Computed values

At the r²SCAN level, Er2WO6 (P2/c) shows a depth of the self-trapped electron's level of 1.63 eV and an electron self-trapping energy of 0.72 eV. As measured, Pd2Sn (Pnma) has a density of 11.08 g/cm³ (paolovite, calculated from cell, X-ray). According to r²SCAN, Co2Si-type Pd2Sn has a density of 10.90 g/cm³, an energy above competing phases of -11 meV/atom, a cohesive energy of 4.33 eV/atom and a states at Fermi level of 0.36 per eV per atom. According to r²SCAN+rVV10, Pb2Se5 (P1) has a shear modulus of 16 GPa and a Young's modulus of 41 GPa. According to r²SCAN+rVV10, the (110) surface of Ca2Ga2O5 (Ima2) has a surface energy of 1.6 J/m2. According to r²SCAN+U+rVV10, the (100) facet of Li4Ni3Ti5O16 (Cm) (remark: may be polar) has a surface energy of 1.0 J/m2. At the HSEsol level, LuAg8Mg16Ga7Te32 (I-42m) shows a formation energy of -0.7 eV/atom. Measurements on YbAgSn (P-6m2) find a volume of 24.03 Å³/atom (diffraction). At the r²SCAN+rVV10 level, YbAgSn (P-6m2) shows a volume of 23 Å³/atom. At the r²SCAN+rVV10 level, Ti3ZnO (Pm-3m) shows a shear modulus of 56 GPa and a Young's modulus of 149 GPa.